ZnNi$_7$ [Fm$\bar{3}$m], iron dopant on a nickel site (FeNi) (next to 12 Ni), 1 out of 28 by PBEsol -> DOS within ~0.4 eV of E$_F$ 1.250 states/eV per atom, spin polarization P close to the Fermi level -41.51 %, net spin magnetisation per cell 15.02 μB, maximum site-projected spin moment 2.622 μB
CuZrLa (001) [Cmcm], 4.9-Å-thick slab by r2SCAN -> work function Φ 3.1 eV
BaZnSe2 [P42/m], (101) surface, 8.5 Å film by EV93 -> theoretical minimum direct band gap 2.400 eV
Ta$_2$Zn$_3$O$_8$ [C2/c], scandium dopant on a zinc site (ScZn) (site 2 of 2), 1 out of 6 by HSE06 -> theoretical largest E$_g$ near the Fermi energy 3.958 eV, theoretical HOMO-LUMO gap 1.151 eV, net spin magnetisation per cell 1 μB; vs experimental value: undoped Ta2Zn3O8 (C2/c): band gap = 4.5 eV (powder, UV-Vis diffuse reflectance)
Sn$_2$ZnBeAs$_4$ [I$\bar{4}$2m], neutral antisite zinc on the tin sublattice (ZnSn), 32 atoms per supercell, pure elements as reference by PET-OMAD-S+D3(BJ) (machine-learned potential) -> ΔE$_f$ 1.0 eV
Ba2TiRuO6 [P4/mmm], neutral Ti-on-Ba antisite, 30-atom cell, from the pure elements by r²SCAN+D3(BJ)-ATM -> ΔE$_f$ 2.4 eV
Ga5AlAsSb5 [Pm], neutral Al-on-Ga antisite (site 1 of 5), 24-atom cell, from the pure elements by HSE06 (remark: doubtful: it includes the strain energy of another functional's geometry) -> ΔE$_f$ -0.1 eV
Tl2SeCl2Br4 [I4/m], (101) surface, 11.6 Å film by PBEsol -> theoretical bandgap energy 1.9 eV
Ni$_6$BSn$_2$ (111) [Fm$\bar{3}$m], 8.7-Å-thick slab by PBEsol -> DOS within ~0.2 eV of E$_F$ 0.632 states/eV per atom
Sn$_2$Si$_5$C [Pm], aluminum dopant on a carbon site (AlC), 1 out of 4 by r2SCAN -> a-axis lattice constant 6.722 Å, lattice parameter b 3.888 Å, unit cell dimension c 6.904 Å, average of the 4 shortest interatomic distances from the doping site 2.580 Å, per-atom volume change ΔV/V$_0$ 3.501 %
Ag3Al5 [P4/mmm], (110) surface, 4.0 Å film by r2SCAN -> mean nearest-neighbour (NN) spacing 2.783 Å, separation of the film's two opposite outermost atomic planes 2.066 Å, shortest interatomic contact 2.760 Å
Sn$_2$Sr$_3$O$_7$ [Cmcm], rubidium dopant on a strontium site (RbSr) (5-fold site), 1 out of 6 by PBEsol -> net spin magnetisation per cell 0.986 μB, maximum site-projected spin moment 0.124 μB
NiAl$_7$Cu$_4$O$_{16}$ [C222$_1$], middle pair by PBEsol+DMFT -> maximum long-time d-shell magnetic moment in the paramagnetic phase 1.070 μB, maximum short-time (τ = 0) d-shell moment 1.422 μB
Ge$_3$Sb$_2$SeTe$_5$ [Cm], neutral copper at an interstitial site (Cu$_\text{i}$), 33 atoms per supercell, pure elements as reference by r²SCAN+rVV10 -> ΔE$_f$ 1.2 eV
HfSbSe$_4$ [C2/m] by HSE06+D3(BJ) (remark: doubtful: it includes the strain energy of another functional's geometry) -> heat of formation -0.8 eV atom⁻¹
Ga$_3$MnLa$_3$Ge$_2$ (10$\bar{1}$0) [P$\bar{6}$2m], 18.7-Å-thick slab by PBEsol (remark: not the ground state) -> mean nearest-neighbour (NN) spacing 2.765 Å, separation of the film's two opposite outermost atomic planes 17.28 Å, shortest interatomic contact 2.661 Å
δ-Ni$_2$Al$_3$ [P$\bar{3}$m1], lithium dopant on an aluminum site (LiAl) (6-fold site), 1 out of 18 by HSE06 -> DOS within ~0.4 eV of E$_F$ 0.238 states/eV per atom
NiAu4Cu5 [P4/mmm], (101) surface, 11.0 Å film by BEEF-vdW -> work function Φ 5.0 eV
orthorhombic perovskite GaYO$_3$ by AM05 -> theoretical largest E$_g$ near the Fermi energy 3.975 eV, theoretical HOMO-LUMO gap 3.975 eV
Al$_3$ZnCo$_2$ (110) [P4/mmm], 6.1-Å-thick slab by r²SCAN+rVV10 -> work function Φ 4.7 eV
La2Zn3Ga4Sn [C222] by r²SCAN+SOC -> DOS within ~0.4 eV of E$_F$ 0.272 states/eV per atom
SnZnCu$_2$SSe$_3$ [P1], lead dopant on a tin site (PbSn), 1 out of 4 by r²SCAN+rVV10 -> substitution energy 0.6 eV
BaSrSnO4 [Cmcm], Ag substituting for Sr, 1 in 6 by B1WC -> theoretical largest E$_g$ near the Fermi energy 2.856 eV, theoretical HOMO-LUMO gap 0.792 eV, net spin magnetisation per cell 1 μB, maximum site-projected spin moment 0.252 μB
Ga$_4$Fe$_4$Y$_3$ [I$\bar{4}$2m], neutral yttrium vacancy defect (VY), 33 atoms per supercell, pure elements as reference by SCAN+rVV10 (remark: doubtful: it includes the strain energy of another functional's geometry) -> ΔE$_f$ 2.6 eV
Al3As2Sb [Pm] by r2SCAN -> a-axis lattice constant 7.162 Å, lattice parameter b 4.134 Å, unit cell dimension c 10.11 Å
NbMo [Pm-3m] by r2SCAN -> a-axis lattice constant 3.219 Å
ScRbTe$_2$ [R$\bar{3}$m] by r²SCAN+D3(BJ)-ATM -> heat of formation -1.5 eV atom⁻¹
NbZr$_4$HfN$_6$ [P3m1], selenium dopant on a nitrogen site (SeN) (site 6 of 6), 1 out of 18 by optB88-vdW -> DOS within ~0.4 eV of E$_F$ 0.339 states/eV per atom
Ta$_2$Ge (100) [Pnma], 6.8-Å-thick slab by r2SCAN -> mean nearest-neighbour (NN) spacing 2.594 Å, separation of the film's two opposite outermost atomic planes 5.406 Å, shortest interatomic contact 2.530 Å
Ni$_2$TiHf$_2$ (001) [Immm], 8.4-Å-thick slab by HSE06 -> work function Φ 3.3 eV
Zn$_2$KCsAs$_2$ (11$\bar{2}$0) [P$\bar{3}$m1], 6.3-Å-thick slab by HSE12 -> E$_{vac}$ − E$_{CBM}$ 2.4 eV
Sn$_6$Pd$_4$La, (001) slab, slab thickness of about 10 Å, indexed in the ordered cell, Sn atoms nearest the surface replaced with Ge by HSE06 (remark: doubtful) -> DOS within ~0.2 eV of E$_F$ 0.261 states/eV per atom